DFT results

crystal  symmetry  observed  functional  remark  result
rhombohedral Ca2ZrTiO6  R3  -  r²SCAN  with a line 88% as strong at 315 cm⁻¹  phonon frequency ω of the strongest Raman-active mode with 120 < ω < 400 cm⁻¹ 239 1/cm
CsCl-type ScPd  -  -  r²SCAN  -  r2SCAN plasma frequency 6.77 eV; r2SCAN square-wire resistivity ρ (w = 8 nm, T = 300 K) 16.5 micro-ohm cm; electron-phonon resistivity at 77 K in the Ziman approximation 2.21 micro-ohm cm; temperature coefficient of the phonon-limited resistivity at 300 K in r2SCAN 0.35 % per K; Drude relaxation time at 300 K (r2SCAN) 9.9 fs; resistivity anisotropy ρ_max/ρ_min (r2SCAN) 1
ZnTa2O6  R3  ZnTa2O6 (Pbcn): volume 11.32 Å³/atom (diffraction)  r²SCAN  -  V/N 12.1 Å³/atom
orthorhombic KAsSe2  Ama2  -  r2SCAN+rVV10  -  net magnetization 0.00 μB/atom
tetragonal Ba3Pt2  P4/mbm  -  r²SCAN  -  enthalpy of formation -0.72 eV/atom
rhombohedral Y3Ag2Al7  R-3m  -  anisotropic Eliashberg theory in PBEsol  -  Tc obtained by solving the anisotropic Eliashberg equations 0.0 K
CsI3  R-3m  CsI3 (orthorhombic, Pnma): density 4.47 g/cm³ (298 K)  PBE  -  crystallographic density Dx 4.10 g/cm³; energy above the convex hull of competing phases 34 meV/atom; cohesive energy of the solid 1.97 eV/atom
monoclinic CaP5  P21/m  -  r²SCAN  -  net magnetization 0.00 μB/atom
monoclinic Ba3CaTi4O12  Cm  -  r²SCAN  -  net magnetization 0.00 μB/atom
Cs2SiF6  Fm-3m  volume 19.52 Å³/atom (diffraction)  HSE06  -  V/N 20.4 Å³/atom
tetragonal LiPd  I41/amd  -  r²SCAN  -  net magnetization 0.00 μB/atom
orthorhombic RbO2H  Cmc21  -  evGW0 from PBE  -  smallest direct gap from eigenvalue self-consistent GW0 6.76 eV